Computed values

[PBEsol] Bi₂Te₂S, two-dimensional structure: theoretical band gap = 0.94 eV
[PBE0@PBE] orthorhombic BaCaHfZrO₆ (space group Pmmm, No. 47): theoretical band gap = 5.97 eV
[HSEsol] rhombohedral Li₂Br₃ (space group R3̄c, No. 167): theoretical band gap = 0.00 eV
[HSEsol] GeSi9 (space group I-4), -1.6% biaxial strain in the (001) plane: theoretical band gap = 0.90 eV
[optB88-vdW] bcc elemental sodium: theoretical band gap = 0.00 eV; vs measured: band gap 0 eV (bcc, a metal, no gap)
[r2SCAN] tetragonal Co₃Ni₂Si₁₀ (space group I4/mmm, No. 139), -1.6% biaxial strain in the (110) plane: theoretical band gap = 0.00 eV
[PW91] tetragonal RuNiAl₃ (space group I4mm, No. 107), at 5 GPa: theoretical band gap = 0.00 eV
[GW (G₀W₀@LDA)] CuAu-ordered Ga₂PAs (remark: doubtful: the step to a band edge, which was taken from another method's bands, may not hold here): theoretical band gap = 1.60 eV; vs measured: Ga2PAs (alloy, F-43m): band gap 2.0 eV (300 K)
[PBE] hexagonal La₂Mn₂I (space group P6̄m2, No. 187): theoretical band gap = 0.00 eV
[LDA (VWN)] tetragonal In₂AlP₃ (space group I4̄m2, No. 119), on the lattice of In2AlAs3: theoretical band gap = 0.46 eV
[PW91] tetragonal Rb₂PdAgF₆ (space group I4/mmm, No. 139), -2% uniaxial strain along [001]: theoretical band gap = 0.00 eV
[rev-vdW-DF2] trigonal HfSi₃C₃Sn (space group P3m1, No. 156): theoretical band gap = 0.00 eV
[AM05+U] CaZnC2O6 (space group R-3): theoretical band gap = 4.19 eV
[PBEsol] HfWTi3C5 (space group R3m), -1.5% biaxial strain in the (0001) plane: theoretical band gap = 0.00 eV
[HSE06@PBE] akimotoite (magnesium metasilicate): theoretical band gap = 7.66 eV; vs measured: MgSiO3 (enstatite, Pbca): band gap 8.8 eV (300 K, normal-incidence specular reflectance)
[vdW-DF2] tetragonal PbSnSeTe (space group P4/mmm, No. 123), -1% biaxial strain in the (001) plane: theoretical band gap = 0.51 eV
[AM05] hexagonal Cd₃B₂Si₃C₂ (space group P6̄m2, No. 187): theoretical band gap = 0.00 eV
[PBEsol0] rhombohedral KSbN₂O₈ (space group R3̄, No. 148), +3% biaxial strain in the (0001) plane: theoretical band gap = 4.24 eV
[r2SCAN] rhombohedral Li₂TaVO₆ (space group R3, No. 146): theoretical band gap = 2.67 eV
[HSE06] monoclinic HfTiI₈ (space group P2, No. 3), +1% uniaxial strain along [100]: theoretical band gap = 1.86 eV
[PBE0@PBE] GeBi2Sb2Se7 (space group P3m1), +1.5% shear strain between [1-100] and [0001] (remark: doubtful: the step to a band edge, which was taken from another method's bands, may not hold here): theoretical band gap = 0.74 eV
[rSCAN] trigonal MnNbP₂ (space group P3̄m1, No. 164), at 4.5 GPa: theoretical band gap = 0.00 eV
[HSE06@PBE] Ga2TeSe (space group R3m), -0.5% biaxial strain in the (0001) plane (remark: doubtful: the step to a band edge, which was taken from another method's bands, may not hold here): theoretical band gap = 0.76 eV; vs measured: GaTe0.5Se0.5 (alloy, monoclinic, C2/m): band gap 1.8 eV (nanostructure, photoluminescence)
[PBE+D3(BJ)] ZrTiSe4 (space group P2/m), +0.5% biaxial strain in the (100) plane: theoretical band gap = 0.00 eV
[PBEsol] orthorhombic RhPtO₄ (space group Pmmm, No. 47), -1.2% biaxial strain in the (001) plane: theoretical band gap = 0.00 eV
[SCAN] GeSc2SeTe3 (space group Imm2): theoretical band gap = 0.52 eV
[r2SCAN] orthorhombic HfNb₃O₈ (space group Immm, No. 71), on the lattice of HfTi3O8: theoretical band gap = 0.00 eV
[PBE] trigonal Au₃Pd₄Sn₂ (space group P3̄m1, No. 164), on the lattice of Au3In4Sn2: theoretical band gap = 0.00 eV
[LDA] tetragonal SrAg₂Zn₂ (space group I4/mmm, No. 139): theoretical band gap = 0.00 eV
[HSE03] tetragonal SrPbTi₂O₆ (space group I4mm, No. 107), -2.25% uniaxial strain along [001]: theoretical band gap = 2.93 eV; vs measured: Pb0.5Sr0.5TiO3 (alloy): optical gap 3.55 eV (film)
[PBEsol] K4CuAlF8 (space group C2/m), -1% biaxial strain in the (001) plane: theoretical band gap = 1.17 eV
[LDA] hexagonal indium monophosphide (space group P6̄m2, No. 187): theoretical band gap = 0.00 eV; vs measured: InP (phase not stated): band gap 1.35 eV (direct, approximate)